First-principles data

C23H25NO4 (#2), pressurized to 1 GPa / HSE06+D3 / volume: 8.7 Å³/atom [measured: C23H25NO4 (P-1) at ambient pressure: volume 9.66 Å³/atom (173 K, diffraction)]
S (C2/m), at 8 GPa / r²SCAN+D3(BJ) / volume: 18.4 Å³/atom [measured: S (Fddd) at ambient pressure: volume 25.32 Å³/atom (diffraction)]
LiSc4Ru2 (#166) / r²SCAN / volume: 18.9 Å³/atom
NiCoAl2 (P4/mmm) / WC / volume: 11.6 Å³/atom
MgNb2Pt4Zn (#166) / GGA-PBEsol / volume: 15.8 Å³/atom
Cu2TiN2 (#164) / HISS / volume: 10.1 Å³/atom
Sn3InO (#63) / r²SCAN / volume: 22.6 Å³/atom
Ru2NiAl3 (#123) / DFT-LDA / volume: 12.5 Å³/atom
MgAuP (#194) / r²SCAN / volume: 18.2 Å³/atom
ScVTa2O8 (#3) / PET-OMat-S (machine-learned potential) / volume: 11.7 Å³/atom
divanadium phosphide (#140) / PET-OMAD-S (machine-learned potential) / volume: 12.1 Å³/atom
IrCu11 (P-62m) / r²SCAN / volume: 11.8 Å³/atom
Sn5SSe3Te (#107), -2% strain applied along the [001] axis / HSE / volume: 27.6 Å³/atom
CuBi2F8 (#12) / SevenNet-l3i5 (machine-learned potential) / volume: 15.4 Å³/atom
ordered Ta0.2Nb0.8Ru (#10) / GGA-PBEsol / volume: 15.5 Å³/atom
ordered SnTe0.125Se0.875 (#8) / rev-vdW-DF2 / volume: 28.0 Å³/atom
CsK2AsO4 (#121) / HSE / volume: 20.6 Å³/atom
ReSn2S2Se4 (#156) / rev-vdW-DF2 / volume: 23.1 Å³/atom
HgMg7S6Se2 (#156) / GGA-PBEsol / volume: 23.8 Å³/atom
Rb4AuI2Cl (#2) / GGA-PBEsol / volume: 43.5 Å³/atom
PbNiC2O6 (#166), pressurized to 2.5 GPa / HSE / volume: 11.4 Å³/atom
Ni3PdAu4Bi8 (#164) / r²SCAN / volume: 23.0 Å³/atom
AgCd2GaSe4 (Cm), +2% biaxial strain in the (010) plane / r²SCAN / volume: 27.5 Å³/atom
Cs2LiCrH6 (#164), NSP calculation / GGA-PBEsol / volume: 16.2 Å³/atom